trigonal AlGaInP₃ (space group P3m1, no. 156) was studied in r2SCAN meta-GGA, where its effective mass of electrons equals 0.14 m₀. rhombohedral LiO₃Ru (space group R3c, no. 161) was studied in DFT (PBEsol), where its near-Fermi-level density of states (DOS, window half-width ≈ 0.4 eV) equals 0.607 states/eV per atom. Within r2SCAN meta-GGA, tetragonal niobium digermanide (NbGe₂) (space group I4/mmm, no. 139) is found to have a volume of 16.3 Å^3/atom. Within HSE06+D3, InGaSSe (space group R3m) (+0.8% biaxial strain in the (0001) plane) is found to have a calculated VBM–CBM gap of 1.42 eV. monoclinic Al₆CoMoW (space group P2, no. 3) was studied in DFT (PBEsol), where its volume equals 14.4 Å^3/atom. Within DFT (PBEsol), tetragonal Cd₃N₄W (space group I4̄2m, no. 121) is found to have a second-order elastic constant C33 of 163.0 GPa, a second-order elastic constant C44 of 47.93 GPa, a νH of 0.363, a longitudinal sound velocity vl (polycrystalline) of 4.793 km/s, a transverse sound velocity vt of the polycrystalline aggregate of 2.221 km/s and a ΘD (elastic) of 301.1 K. trigonal Mo₃ReSSe₇ (space group P3m1, no. 156) was studied in DFT-LDA, where its near-Fermi-level density of states (DOS, window half-width ≈ 0.4 eV) equals 0.354 states/eV per atom, its spin polarisation in the vicinity of the Fermi level equals 2.62 % and its max. atomic spin moment ms equals 0.083 μ_B. rhombohedral Mg₇S₅Se₂ (space group R3̄m, no. 166) was studied in DFT (PBEsol), where its effective mass of electrons equals 0.32 m₀. Within PET-MAD-S 1.6+D3(BJ) (machine-learned potential), orthorhombic CdSe₃TeZn₃ (space group Ima2, no. 46) is found to have a transverse sound velocity vt of the polycrystalline aggregate of 2.067 km/s and a ΘD (elastic) of 234.9 K. orthorhombic BrCN (space group Pmmn, no. 59) (in the CClN lattice) was studied in HSE06+D3(BJ), where its calculated Eg^dir equals 6.119 eV. C54 titanium digermanide (space group Fddd, no. 70) (-1.5% uniaxial strain parallel to [010]) was studied in PET-MAD-S 1.6 (machine-learned potential), where its volume equals 15.7 Å^3/atom. As measured, unstrained TiGe2 (Fddd) has a volume of 15.97 Å³/atom (diffraction). MgLa2ZrO6 (space group R-3) was studied in HSE06 hybrid DFT, where its enthalpy of formation equals -3.48 eV atom⁻¹. WZrSiGe3 (space group C2) was studied in DFT (PBEsol), where its enthalpy of formation equals -0.32 eV atom⁻¹. Within AM05, orthorhombic Ni₇Rh₂ (space group Fmmm, no. 69) is found to have a magnetic moment per atom of 0.69 μB per atom. AgFe4MnSe8 (space group F-43m) was studied in DFT (PBEsol) (remark: not the ground state), where its enthalpy of formation equals -0.22 eV atom⁻¹. tetragonal Bi₂O₉PbTa₂ (in the BaBi₂Ta₂O₉ lattice) was studied in r2SCAN meta-GGA, where its median energy of optical transitions equals 6.506 eV. tetragonal BiO₄Y (space group I4₁/amd, no. 141) (in the YVO₄ lattice) was studied in MGGAC, where its hole eff. mass (directional harmonic avg.) equals 0.524 m₀. Within DFT (PBEsol), Sr2CoOsO6 (space group I4/m) is found to have an a of 5.475 angstrom, a c-axis length of 7.896 angstrom, a density of 7.303 g/cm3 and a mean nearest-neighbour (NN) spacing of 2.062 angstrom. When it is measured, a = 5.548, c = 7.956 Å (double perovskite). Within DFT-LDA, InGaAsSb (space group P4/mmm) (at 1 GPa) is found to have a volume of 22.1 Å^3/atom. tetragonal Al₂CaS₂Se₂ (space group P4̄, no. 81) was studied in DFT (PBEsol), where its enthalpy of formation equals -1.26 eV atom⁻¹. monoclinic Be₄Mg₂SeTe₅ (space group Cm, no. 8) (pressure: 3 GPa) was studied in r2SCAN meta-GGA, where its a equals 13.50 angstrom, its b-axis lattice constant equals 4.041 angstrom, its c-axis length equals 11.64 angstrom, its density equals 4.659 g/cm3, its mean nearest-neighbour (NN) spacing equals 2.401 angstrom and its smallest first-neighbour distance of tellurium equals 2.375 angstrom. Within PET-OMat-S (machine-learned potential), rhombohedral Al₃BGa₂N₆ (space group R3, no. 146) is found to have a minimum optical phonon frequency ω_min at the Γ point (imaginary modes negative) of 182.1 cm⁻¹. Within r2SCANh, monoclinic ClN₃Pb (space group P2₁/m, no. 11) is found to have a strong-absorption edge at α = 10 × 10⁴ cm⁻¹ of 3.919 eV, a power reflection coefficient at 589 nm of 16.39 %, a real part of the complex refractive index at 589 nm of 2.360, an extinction coefficient at 589 nm of 0.000, a real part of the complex refractive index at 193 nm of 2.123 and an extinction coefficient at 193 nm of 1.746. Within HSE06+D3, triclinic C₄H₉NO₂Se (space group P1̄, no. 2) (in the C₄H₉NO₂S lattice) is found to have a calculated VBM–CBM gap of 5.13 eV. trigonal Al₃Cu₂Ru (space group P3̄m1, no. 164) was studied in PET-OMat-S (machine-learned potential), where its second-order elastic constant C44 equals 37.21 GPa, its νH equals 0.348, its longitudinal sound velocity vl (polycrystalline) equals 5.701 km/s, its transverse sound velocity vt of the polycrystalline aggregate equals 2.754 km/s and its ΘD (elastic) equals 388.6 K. orthorhombic CoFe (space group Pmma, no. 51) was studied in DFT (PBEsol) (remark: not the ground state), where its near-Fermi-level density of states (DOS, window half-width ≈ 0.2 eV) equals 1.764 states/eV per atom, its mean Fermi velocity ⟨vF⟩ equals 2.158 10⁵ m/s, its spin polarisation in the vicinity of the Fermi level equals 42.60 % and its max. atomic spin moment ms equals 0.875 μ_B. Experiment gives CoFe (Pm-3m) an ordered moment of 2.9 μB (for Fe, ordered alloy, neutron diffraction and magnetometer). hcp palladium (space group P6₃/mmc, no. 194) was studied in PET-OMat-S (machine-learned potential) (remark: without LO-TO splitting), where its highest-frequency Γ mode without LO–TO splitting equals 205 cm⁻¹. Within TPSS, cubic BaInO₃ (space group Pm3̄m, no. 221) is found to have a near-Fermi-level density of states (DOS, window half-width ≈ 0.2 eV) of 1.005 states/eV per atom. C8H26Al2N4 (space group P-1) (-1% biaxial strain in the (001) plane) was studied in r2SCAN+D3(BJ), where its volume equals 8.0 Å^3/atom. Within HSE06+D3, monoclinic CdFO₂Sb (space group P2₁/m, no. 11) is found to have a volume of 15.7 Å^3/atom. Within r2SCAN meta-GGA, cubic perovskite BaMoO3 (space group Pm-3m) is found to have a νH of 0.292, a longitudinal sound velocity vl (polycrystalline) of 6.721 km/s, a transverse sound velocity vt of the polycrystalline aggregate of 3.641 km/s and a ΘD (elastic) of 511.7 K. Within rVV10, monoclinic C₃H₆N₆O₅ (space group P2₁/c, no. 14) (pressure: 1.5 GPa) (remark: doubtful) is found to have a hole eff. mass (directional harmonic avg.) of 6.978 m₀.